Computed values

| formula | symmetry | method | volume [Å³/atom] | measured |
|---|---|---|---|---|
| CdI2-type tin diselenide | - | PBE+D3(BJ) | 25.5 | volume 25.64 Å³/atom (diffraction) |
| tetragonal B2SbAs | P-4m2 | DFT (PBE) | 16.1 | - |
| hexagonal sodium (Na) | P63/mmc | DFT (PBEsol) | 36.3 | volume 37.81 Å³/atom (5 K, diffraction) |
| cubic tellurium (Te) | Pm-3m | WC | 31.1 | Te (P3221): volume 33.77 Å³/atom (diffraction) |
| trigonal thallium gallium disulfide (TlGaS2) | P3m1 | r2SCAN+D4 | 24.3 | - |
| tetragonal BaNi2P2 | I4/mmm | MACE-MPA-0 (machine-learned potential) | 18.7 | - |
| CsZr2As2 | I4/mmm | PET-OMAD-S (machine-learned potential) | 30.4 | - |
| rhombohedral tungsten disulfide | - | PET-OMat-S+D3(BJ) (machine-learned potential) | 17.6 | volume 17.74 Å³/atom (diffraction) |
| orthorhombic vanadium(III) oxyfluoride (VOF) | Pmmn | PBE+D3(BJ) | 11.2 | - |
| monoclinic SnPtS4 | P2/m | PET-MAD-S 1.6+D3(BJ) (machine-learned potential) | 20.7 | - |
| CdGePAs | R3m | MACE-MPA-0 (machine-learned potential) | 26.2 | - |
| L12 Pd3Au | Pm-3m | PET-OMat-S (machine-learned potential) | 15.9 | - |